At the HSE06 level, K2O4RbRe in I-4 (-1.6% equibiaxial strain in (001)) shows a lowest zone-centre optic mode frequency (negative when imaginary) of 67.14 cm^-1.
According to PET-OMat-S (machine-learned potential), Cu4MgSe3Te2 in P1 has a lowest zone-centre optic mode frequency (negative when imaginary) of 45.94 cm^-1.
At the r2SCAN level, Al3As3InN in Pm shows a lowest zone-centre optic mode frequency (negative when imaginary) of -44.18 cm^-1.
According to PBEsol, CGeSi in P3m1 (6 GPa) has a lowest zone-centre optic mode frequency (negative when imaginary) of 69.32 cm^-1.
At the PBEsol level, AlCuPtTi in F-43m shows a lowest zone-centre optic mode frequency (negative when imaginary) of 95.24 cm^-1.
According to r2SCAN, zircon-type hafnium orthosilicate (+3% equibiaxial strain in (001)) has a lowest zone-centre optic mode frequency (negative when imaginary) of 154.2 cm^-1, an isotropic average of the lattice thermal conductivity tensor at 300 K of 14.42 W/mK, a κ_lat ⊥ c at 300 K of 12.52 W/mK, a phonon thermal conductivity along the c-axis at 300 K of 18.21 W/mK and a mean κ_lat of the monoisotopic crystal at T = 300 K of 14.51 W/mK. Experiment gives unstrained HfSiO4 (I41/amd) a thermal conductivity of 13.3 W/(m K) (polycrystal, 97.6% dense, 303 K, laser flash and hot disk) and a thermal conductivity of 11 W/(m K) (polycrystal, 295 K).
According to LDA, antiperovskite InNSc3 (uniaxial strain ε = -2% along [111]) has a lowest zone-centre optic mode frequency (negative when imaginary) of 154.5 cm^-1.
According to HSEsol, Rb4CdP2 in R-3m has a lowest zone-centre optic mode frequency (negative when imaginary) of 38.88 cm^-1.
At the PBEsol level, As2BeMgP2Sn2 in P1 (+2% equibiaxial strain in (001)) shows a lowest zone-centre optic mode frequency (negative when imaginary) of 75.34 cm^-1.
At the PBEsol level, BIn4NP4 in R3m (at the lattice parameters of Ga4BNP4) shows a lowest zone-centre optic mode frequency (negative when imaginary) of -59.26 cm^-1.
At the PBEsol level, wolframite-type magnesium molybdate in P2/c shows a lowest zone-centre optic mode frequency (negative when imaginary) of 109.7 cm^-1, a relative permittivity εr (electronic contribution, averaged over directions) of 4.867 and an orientationally averaged refractive index in the long-wavelength limit of 2.206. When MgMoO4 (C2/m) is measured, the refractive index is 1.82 (powder, at 589 nm, least principal value, grain immersion in white light).
According to SevenNet-0 (machine-learned potential), GeMoO2 in R-3m (uniaxial strain ε = -3% along [11-20]) has a lowest zone-centre optic mode frequency (negative when imaginary) of 69.33 cm^-1.
According to PBEsol, MgGa2GeN4 in Pm has a lowest zone-centre optic mode frequency (negative when imaginary) of 130.2 cm^-1, a relative permittivity εr (electronic contribution, averaged over directions) of 5.650 and an orientationally averaged refractive index in the long-wavelength limit of 2.377.
At the rVV10 level, Hf2Se8SnZr in P3m1 (+1.2% [11-20]/[0001] shear strain) shows a lowest zone-centre optic mode frequency (negative when imaginary) of 14.40 cm^-1.
According to r2SCAN, CdHg2Zn2Se5 in I-4m2 has a lowest zone-centre optic mode frequency (negative when imaginary) of 20.01 cm^-1, an isotropic average of the lattice thermal conductivity tensor at 300 K of 1.146 W/mK, a κ_lat ⊥ c at 300 K of 1.369 W/mK and a mean κ_lat of the monoisotopic crystal at T = 300 K of 1.160 W/mK.
According to PET-OMat-S (machine-learned potential), Ge4SSeTe2 in R3m (-1.5% equibiaxial strain in (0001)) has a lowest zone-centre optic mode frequency (negative when imaginary) of 40.64 cm^-1.
According to PBEsol, AgAuCaMg in F-43m has a lowest zone-centre optic mode frequency (negative when imaginary) of 58.01 cm^-1.
At the PET-OMat-S (machine-learned potential) level, TaNiAl in Imma (on the lattice of TaAgAl) shows a lowest zone-centre optic mode frequency (negative when imaginary) of 32.55 cm^-1.
According to HSE06+D3(BJ), Sc2Ge in P-3m1 has a lowest zone-centre optic mode frequency (negative when imaginary) of 184.3 cm^-1.
According to rVV10, InNaP2S3Se3 in P1 has a lowest zone-centre optic mode frequency (negative when imaginary) of 33.69 cm^-1.
According to PBEsol+D4, Li4PRb2Sb in Pmm2 has a lowest zone-centre optic mode frequency (negative when imaginary) of 41.19 cm^-1.
At the rVV10 level, MoNb2S6 in R-3 shows a lowest zone-centre optic mode frequency (negative when imaginary) of -100.7 cm^-1.
According to SevenNet-0 (machine-learned potential), CsGeIO6 in P312 has a lowest zone-centre optic mode frequency (negative when imaginary) of 47.49 cm^-1.
At the PBEsol level, Cu4MgNb in F-43m shows a lowest zone-centre optic mode frequency (negative when imaginary) of 97.72 cm^-1.
At the PBEsol level, Co3Mn4Pd in Im-3m shows a lowest zone-centre optic mode frequency (negative when imaginary) of 140.7 cm^-1.
According to r2SCAN, NiRuZr4 in I422 has a lowest zone-centre optic mode frequency (negative when imaginary) of 79.23 cm^-1.
At the PET-OMat-S (machine-learned potential) level, NiPZr in P-6m2 shows a lowest zone-centre optic mode frequency (negative when imaginary) of 145.0 cm^-1.
At the HSE06 level, Al3Mn in Pm-3m (12 GPa) (remark: doubtful) shows a lowest zone-centre optic mode frequency (negative when imaginary) of 240.7 cm^-1.
According to r2SCAN, Cd3SeTe2 in Pmm2 has a lowest zone-centre optic mode frequency (negative when imaginary) of 26.34 cm^-1, an isotropic average of the lattice thermal conductivity tensor at 300 K of 3.907 W/mK and a mean κ_lat of the monoisotopic crystal at T = 300 K of 3.944 W/mK.
At the PBEsol level, Al2BGaP4 in R3m (-2.4% equibiaxial strain in (0001)) shows a lowest zone-centre optic mode frequency (negative when imaginary) of 71.76 cm^-1.
According to PBEsol, Ga2Hf3Ru in P4/mmm has a lowest zone-centre optic mode frequency (negative when imaginary) of 74.27 cm^-1.
At the r2SCAN level, bromellite (beryllia) (-2% equibiaxial strain in (10-10)) shows a lowest zone-centre optic mode frequency (negative when imaginary) of 340.5 cm^-1, a relative permittivity εr (electronic contribution, averaged over directions) of 2.943 and an orientationally averaged refractive index in the long-wavelength limit of 1.715. In the lab, unstrained BeO (bromellite (wurtzite type), P63mc) shows a refractive index of 1.719 (at 589 nm). In the lab, unstrained BeO (wurtzite, P63mc) shows an electronic permittivity of 3.